Calculations on Zr2TiN3 (space group Immm) with r²SCAN yield a B0 of 265 GPa. With r²SCAN+U, we obtain for Be2CoF6 (space group C2/c, No. 15) a nearest-neighbour Be–F distance of 1.52 Å and a nearest-neighbour Co–F distance of 1.97 Å. With r²SCAN, we obtain for V12Ga3Sn (space group Pmmm, No. 47) a V/N of 14.2 A^3/atom. Calculations on CaMg3Pd (space group Cmmm, No. 65) with r²SCAN yield a Pd quadrupolar coupling constant CQ (absolute value) of 66.5 MHz and a maximum palladium nuclear quadrupole resonance (NQR) frequency of 19.9 MHz. Calculations on BiSn4Te3 (space group I4/mmm, No. 139) with r²SCAN+rVV10 yield a Re(ε) at 633 nm of -24 and an imaginary part of the relative permittivity at 633 nm of 35. Calculations on RbNa(NH2)2 (space group Pnma) with r²SCAN+rVV10 yield an occupation n_4p per Rb atom of 6.0, a centroid of the occupied Rb 4p PDOS (E_VBM = 0) of -10.63 eV, an occupation n_2p per N atom of 4.5, a centroid of the occupied N 2p PDOS (E_VBM = 0) of -2.47 eV, an occupation n_1s per H atom of 0.4 and a centroid of the occupied H 1s PDOS (E_VBM = 0) of -5.60 eV. Calculations on SrLa3Ir (space group Imma) with r²SCAN yield a position of the reflectivity dip of 400 nm and a R_min at the reflectivity dip of 44 %. Calculations on Ce2NpPuP4 (space group P2/m, No. 10) with r²SCAN yield a V/N of 24.8 A^3/atom. With r²SCAN, we obtain for Y2Ni4Zn5 (space group Fmmm, No. 69) an interband ε2 at 3 eV of 13 and an interband ε2 at 5 eV of 5.3. With r²SCAN+rVV10, we obtain for KNbOCl4 (space group C2) a hole effective mass at 4° from the c axis of 2.1 m0, an effective hole mass along a direction tilted 4° from the normal to the b–c plane of 5.5 m0 and an effective mass of holes in the b direction of 31 m0. With r²SCAN, we obtain for SrRhGa6 (space group P4/mmm, No. 123) a g(EF) of 0.33 per eV per atom. With r²SCAN, we obtain for CaRh4Ge2 (space group P4_2/mnm, No. 136) a maximum ρλ over the transport axes of 23.7 ×10⁻¹⁶ Ω m². Calculations on FeNi3 (space group I4/mmm) with r²SCAN yield a V/N of 10.8 A^3/atom. In experiments on FeNi3 (Pm-3m), the volume is 11.14 Å³/atom (diffraction). With r²SCAN+U, we obtain for GdCrSeO6 (space group P-31c) a V/N of 11.7 A^3/atom. Calculations on Rb2Np3ZrO12 (space group R-3m, No. 166) with r²SCAN+U yield an average Bader volume per Rb atom of 32.1 Å³, an average Bader volume per Np atom of 14.0 Å³, an average Bader volume per Zr atom of 10.1 Å³ and an average Bader volume per O atom of 17.0 Å³. With r²SCAN, we obtain for Sr2ScNi9 (space group R-3m, No. 166) a Sc quadrupolar coupling constant CQ (absolute value) of 20.0 MHz and a maximum scandium nuclear quadrupole resonance (NQR) frequency of 4.29 MHz. With r²SCAN, we obtain for Y4Co3Zn (space group Pmm2, No. 25) an elastic stiffness C11 of 105 GPa, an elastic stiffness C12 of 52.0 GPa, an elastic stiffness C13 of 46.9 GPa, an elastic stiffness C22 of 91.7 GPa, an elastic stiffness C23 of 52.8 GPa and an elastic stiffness C33 of 73.0 GPa. With r²SCAN+rVV10, we obtain for C10H8ClMnN3O2 (space group P-1, No. 2) an occupation n_2p per N atom of 3.2, a centroid of the occupied N 2p PDOS (E_VBM = 0) of -5.48 eV, an occupation n_1s per H atom of 0.7, a centroid of the occupied H 1s PDOS (E_VBM = 0) of -6.68 eV, an occupation n_3p per Cl atom of 5.7 and a centroid of the occupied Cl 3p PDOS (E_VBM = 0) of -2.46 eV. Calculations on Sr2Au4ZnSn3 (space group P-4m2, No. 115) with r²SCAN yield an occupation n_5p per Sn atom of 3.4 and a mean energy of the filled tin 5p states measured from the Fermi level of -2.96 eV. With r²SCAN, we obtain for Y2TiGaN (space group P4/mmm, No. 123) a zz component of the Y electric-field-gradient tensor in its principal axis system of -10.7 ×10²¹ V/m², an EFG asymmetry parameter η at the Y site of 0.32, a zz component of the Ti electric-field-gradient tensor in its principal axis system of -12.4 ×10²¹ V/m², an EFG asymmetry parameter η at the Ti site of 0.00, a Ti quadrupolar coupling constant CQ (absolute value) of 74.2 MHz and a maximum titanium nuclear quadrupole resonance (NQR) frequency of 15.9 MHz. Calculations on TmNiGe2 (space group Cmcm, No. 63) with r²SCAN yield an interband ε2 at 3 eV of 14 and an interband ε2 at 5 eV of 11. Calculations on La2Pd3AuZn4 (space group P-4m2) with r²SCAN yield a nearest-neighbour Pd–Zn distance of 2.50 Å, a nearest-neighbour Au–Zn distance of 2.57 Å and a nearest-neighbour La–Zn distance of 3.31 Å. With r²SCAN, we obtain for Er2Ni2Sn (space group P4/mbm, No. 127) an interband ε2 at 3 eV of 13 and an interband ε2 at 5 eV of 7.1. Calculations on SrZnSi (space group P6_3/mmc, No. 194) with r²SCAN yield an average Bader volume per Sr atom of 19.8 Å³, an average Bader volume per Zn atom of 20.8 Å³ and an average Bader volume per Si atom of 30.9 Å³. With r²SCAN, we obtain for Hf2ZrNi2 (space group P4/mbm, No. 127) a Re(ε) at 633 nm of -6.5 and an imaginary part of the relative permittivity at 633 nm of 20. Calculations on K3TmY2S6 (space group C2/m, No. 12) with r²SCAN+rVV10 (remark: 4f levels left out) yield an E_above_hull of 1 meV per atom and a density ρ of 3.60 g/cm³. With r²SCAN+rVV10, we obtain for Y4SiI5 (space group C2/m, No. 12) a nearest-neighbour Y–Si distance of 2.69 Å and a nearest-neighbour Y–I distance of 3.08 Å. With r²SCAN, we obtain for RhPdGa2 (space group C2/m, No. 12) a Rh-4d N(EF) per eV per Rh atom of 0.49, a Pd-4d N(EF) per eV per Pd atom of 0.23, a Ga-4s N(EF) per eV per Ga atom of 0.058 and a Ga-4p N(EF) per eV per Ga atom of 0.21. With r²SCAN, we obtain for Zr2Ti3Sn4 (space group P2_1/c, No. 14) an enthalpy of formation of -0.51 eV atom⁻¹. With r²SCAN+U, we obtain for Ti8O13 (space group R-3) an average Bader volume per Ti atom of 8.1 Å³ and an average Bader volume per O atom of 14.1 Å³. Calculations on TlMn2InBr8 (space group C2/m, No. 12) with HSE yield a calculated direct gap Eg^dir of 3.04 eV and a calculated Eg^SOC of 2.97 eV. Calculations on Sc2PdCu2 (space group I4/mmm, No. 139) with r²SCAN yield an elastic stiffness C11 of 156 GPa, an elastic stiffness C12 of 103 GPa, an elastic stiffness C13 of 86.7 GPa, an elastic stiffness C33 of 176 GPa, an elastic stiffness C44 of 46.8 GPa and an elastic stiffness C66 of 68.7 GPa.